## orthorhombic AuAgHg<sub>2</sub> (space group Pmm2), (001) plane strained biaxially by -0.75%
PBE results
remark: doubtful: it includes the strain energy of another functional's geometry
energy relative to the unstrained cell: 3.475 meV/atom

## cubic C (space group Fd-3m)
PBE results
remark: without LO-TO splitting
top optical phonon: 1291 cm-1
observed: highest zone-centre phonon = 1332 cm⁻¹ (diamond, single crystal, T2g, Raman)

## rhombohedral Al<sub>2</sub>TeSe (space group R3m)
MACE-MPA-0+D3(BJ) (machine-learned potential) results
shear modulus (Hill average): 16.21 GPa
Young's modulus (Hill average): 41.11 GPa
elastic constant C11: 69.09 GPa
elastic constant C12: 23.24 GPa
elastic constant C13: 15.90 GPa
elastic constant C33: 35.07 GPa

## orthorhombic SrLaCrO<sub>4</sub> (space group P2<sub>1</sub>2<sub>1</sub>2<sub>1</sub>)
PBE+U results
largest spin moment on one atom: 2.870 μB
observed: SrLaCrO4 (tetragonal K2NiF4-type layered perovskite, I4/mmm): ordered moment = 2.25 μB (single crystal, for Cr, 4 K, single-crystal neutron diffraction)